Calculated properties

Formula	Space group	Case	experiment	Theory	Remark	Result
Zr2CoNi	P21/m	-1% biaxial strain in the (001) plane	-	r2SCAN+rVV10	-	volume 16.0 Å^3/atom
NbTiSb	P4/nmm	-	-	r2SCAN	-	calculated E<sub>gap</sub> 0.00 eV
Al<sub>3</sub>Rh<sub>2</sub>Ti	P4/mmm, No. 123	-	-	HISS	without LO-TO splitting	highest phonon wavenumber at q = 0 (without LO–TO splitting) 401 cm⁻¹
CaNa<sub>2</sub>GeCl<sub>6</sub>	R3, No. 146	(0001) plane strained biaxially by -0.75%	-	HSE06+BSE	-	binding energy E<sub>bind</sub> of the lowest momentum-direct exciton 0.916 eV; lowest optically allowed excitonic transition energy 4.229 eV; index of refraction at 589 nm (excitons included) 2.009
ZnNi2Sb	Fm-3m	-	-	PBEsol	-	bulk elastic modulus 150 GPa
ordered Rb<sub>0.25</sub>K<sub>0.5</sub>Na<sub>0.25</sub>I	P2/m, No. 10	-	-	HSE06	-	bulk elastic modulus 12 GPa
VNi	Cmmm	on the lattice of VRh	-	PBEsol	-	mean NN distance 2.471 Å; average nearest-neighbor distance at the 13-coordinate Ni site 2.698 Å
Zn<sub>3</sub>STe<sub>2</sub>	P6<sub>3</sub>mc, No. 186	-	-	PBEsol	-	Debye temperature Θ<sub>D</sub> from the average sound velocity 246.4 K
cubic CdCsCl<sub>3</sub>	Pm-3m, No. 221	(001) plane strained biaxially by +4.5%	-	r2SCAN	-	lowest optical phonon frequency at Γ (imaginary shown as negative) 28.59 cm⁻¹
LaY3O	P4/mmm	-	-	MACE-MPA-0 (machine-learned potential)	-	volume 26.0 Å^3/atom
Al<sub>2</sub>InS<sub>3</sub>	C2/m, No. 12	-	-	rVV10	-	volume 24.1 Å^3/atom
ordered Mg<sub>0.6</sub>Zn<sub>0.4</sub>O	C2/m, No. 12	(010) plane strained biaxially by -1.5%	-	HSE06	-	calculated E<sub>gap</sub> 4.64 eV
Nb4N5	I4/m	-	-	PBEsol	-	density of states N(E) averaged over approximately E<sub>F</sub> ± 0.2 eV 0.209 states/eV per atom
Ni2AuAg3	P4/mmm	-	-	WC	-	density of states N(E) averaged over approximately E<sub>F</sub> ± 0.2 eV 1.048 states/eV per atom; spin polarization ratio near the Fermi energy -39.93 %; maximum site-projected spin moment 0.216 Bohr magnetons
zinc-blende MgSe	F-43m	-	-	r2SCAN	-	volume 26.2 Å^3/atom
SnCdLi<sub>2</sub>Te<sub>4</sub>	I-4, No. 82	-	-	PBEsol	-	bulk elastic modulus 25 GPa
CrB-type MoB	-	+1% biaxial strain in (010), no Poisson relaxation	-	r2SCAN	without LO-TO splitting	highest phonon wavenumber at q = 0 (without LO–TO splitting) 663 cm⁻¹
AlNi<sub>6</sub>Si	P4/mmm, No. 123	-	-	PBEsol	-	volume 10.6 Å^3/atom
Cu<sub>2</sub>LaMgP<sub>2</sub>	P-3m1, No. 164	-	-	N12	doubtful: it relaxed to a cell whose proportions differ from the given one's by over 8%	volume 16.2 Å^3/atom
Ag<sub>3</sub>ZnPt<sub>4</sub>La<sub>2</sub>	C222, No. 21	-	-	TM	-	density of states N(E) averaged over approximately E<sub>F</sub> ± 0.2 eV 0.386 states/eV per atom
ordered In<sub>0.5</sub>Al<sub>0.25</sub>Ga<sub>0.25</sub>P<sub>0.5</sub>Sb<sub>0.5</sub>	Pm, No. 6	-	-	HSE06	-	calculated E<sub>gap</sub> 0.71 eV
Al<sub>9</sub>NbTi<sub>2</sub>	P-3m1, No. 164	-	-	r2SCAN	-	crystal density 3.846 g/cc; mean NN distance 2.780 Å; a 5.603 Å; c-axis lattice parameter 6.852 Å; avg. distance from Ti to its 12 NNs 2.796 Å; avg. distance from Nb to its 12 NNs 2.808 Å
GaS	R-3m, No. 166	+2.25% shear, axes [11-20] and [0001]	GaS (3-layer polytype, R-3m): band gap 2.55 eV (film, room-temperature photoluminescence)	HSE06+D3	-	calculated smallest valence-to-conduction band gap at the same k-point 2.681 eV; total energy per atom referenced to zero strain 0.224 meV atom⁻¹; stress in shear 0.134 GPa
ordered Rb<sub>0.5</sub>Na<sub>0.5</sub>TlSi	P4mm, No. 99	-	-	PET-OMat-S (machine-learned potential)	-	arithmetic mean of the Voigt and Reuss shear moduli 7.26 GPa; isotropic Young's modulus in the Voigt–Reuss–Hill (VRH) scheme 18.93 GPa; C<sub>11</sub> 36.34 GPa; C<sub>12</sub> 22.24 GPa; C<sub>13</sub> 11.23 GPa; C<sub>33</sub> 12.72 GPa